formula	symmetry	case	method	average volume per atom [Å³/atom]	observed
manganese selenide (MnSe)	I-4m2	-	DFT-HSE06	25.8	MnSe (P63mc): volume = 24.70 Å³/atom (diffraction)
IrNi	P4/mmm	-	PET-OMAD-S (machine-learned potential)	12.3	-
Ni2Sn	Pmmn	-	DFT-r2SCAN	14.1	-
Mg4IrAgGe2	P-6m2	-	r2SCAN+SOC	18.1	-
TiTaWAl	F-43m	-	DFT (LDA)	15.7	-
Pt2CoNiCu2Al4	Cm	-	DFT-PBEsol	14.2	-
Cs2TiSe3	Cmcm	+2% (010) biaxial strain	SG4	34.8	-
Ba2MgS2Br2	I4/mmm	-	DFT-PBEsol	28.3	-
Sr4Te3	R-3m	at 2 GPa	optB88-vdW	38.1	-
Tl3TaS4	I-43m	-	DFT (LDA)	25.8	volume = 28.20 Å³/atom (diffraction)
Ga5As4P	Imm2	-	GFN1-xTB (tight binding)	23.7	-
ordered BaI1.5Br0.5	P-4m2	-	HSE06+D3	44.8	-
ordered Hg0.4Zn0.6Se0.8Te0.2	R3m	-	DFT-r2SCAN	26.5	-
BeAg2SnTe4	I-42m	-	DFT-HSE06	30.3	-
vanadium (V)	Pm-3n	-	DFT-r2SCAN	13.6	V (Im-3m): volume = 13.86 Å³/atom (diffraction)
galena (lead sulfide)	Fm-3m	-	DFT (LDA)	25.1	volume = 26.06 Å³/atom (250 K, diffraction)
AlB2N3	Cmc2_1	P = 4 GPa	r2SCAN+D3(BJ)	7.1	-
HfZrMoPt	P4mm	-	DFT-r2SCAN	18.2	-
Pt2B	P6_3/mmc	-	vdW-DF3-opt2	12.8	-
ordered Mg0.75Cd0.25Te0.5S0.5	Cmm2	-	DFT (LDA)	27.1	-
SnZr2Se3Te3	Cm	-	rVV10	29.7	-
Sr2NiCuP2	Amm2	-	DFT-r2SCAN	20.3	-
Li2InBr3	P-4m2	P = 4 GPa	DFT-r2SCAN	23.8	-
zinc-blende beryllium sulfide	F-43m	ε_[110] = -1%, uniaxial	DFT-PBEsol	14.1	-